We ran r2SCAN+rVV10 on beryllium cadmium zinc arsenide (BeCd2ZnAs8) in P-1 and found that its energy of formation is -0.14 eV/atom.
We ran r2SCAN, from the optical spectrum on magnesium hafnium zirconium nitride (Mg2HfZr3N6) in C2/m and found that its plasma energy of the free electrons is 4.94 eV.
When P1 Pt1 Sb1 in P213 is calculated with r2SCANh, the net moment is 0.00 μB/atom.
We ran r2SCAN on Ag1 Cu2 O12 Sr2 V3 in I41/a and found that its density is 4.92 g/cm³, its energy above competing phases is 38 meV/atom and its cohesive energy is 5.37 eV/atom.
We ran r2SCAN on Ac1 Cd1 O1 P1 in P4/nmm and found that its net moment is 0.00 μB/atom.
When tantalum tungsten boride (TaWB2) in Imma is calculated with r2SCAN, the net moment is 0.00 μB/atom.
We ran r2SCAN on magnesium aluminum oxide (Mg5Al6O14) in P-1 and found that its shear modulus is 114 GPa and its Young's modulus is 285 GPa.
When tantalum molybdenum oxide (Ta2MoO6) in P42/mnm is calculated with r2SCAN, the density is 8.63 g/cm³ and the cohesive energy is 6.91 eV/atom.
When rhombohedral yttrium oxyfluoride in R-3m is calculated with r2SCAN, the energy of formation is -4.21 eV/atom. In the lab, it shows a formation enthalpy of -1235 kJ/mol (powder, 298 K, oxide melt drop solution calorimetry).
We ran r2SCAN+rVV10 on cesium mercury bromide (CsHgBr3) in Pm-3m and found that its volume is 34.2 Å³/atom. Measurements on it find a volume of 38.42 Å³/atom (diffraction).
We ran r2SCAN+rVV10 on magnesium mercury arsenide (Mg11HgAs8) in I41 (temperature: 300) and found that its lattice thermal conductivity along c at 300 K by the Boltzmann equation in r2SCAN is 0.91 W/(m K).
When the Br2 Ca2 O1(130) surface in Ibam is calculated with r2SCAN, the surface energy is 0.40 J/m2.
When B2 N2 Ti3 in R-3m is calculated with r2SCAN, the energy of formation is -1.55 eV/atom.
We ran r2SCAN+U on copper nickel oxide (CuNi4O5) in P-1 and found that its calculated band gap is 1.31 eV.
We ran r2SCAN+U on tungstic oxide (WO3) in P21/c and found that its electronic permittivity is 5.27, its lowest optical vibration at Γ is 57 cm⁻¹, its highest vibration at Γ, with the longitudinal shift is 1072 cm⁻¹, its lowest polar vibration is 133 cm⁻¹ and its static birefringence is 4.96. When WO3 (phase not stated) is measured, the electronic permittivity is 5 (298 K, evaporated film).
When La1 O1 Sb1 Zn1 in P4/nmm (temperature: 300) is calculated with Boltzmann equation in the hybrid HSE06, the mean lattice thermal conductivity at 300 K by the Boltzmann equation in HSE06 is 3.59 W/(m K), the lattice thermal conductivity in HSE06 at 300 K in the worst direction is 1.82 W/(m K), the ratio of the lattice thermal conductivity in HSE06 at 300 K in the best direction to that in the worst is 2.5, the mean width of the phonons, as a share of their frequency, in HSE06 at 300 K is 2.6 % and the share of the lattice thermal conductivity that is tunnelling between modes at 300 K by the Boltzmann equation in HSE06 is 4.00 %.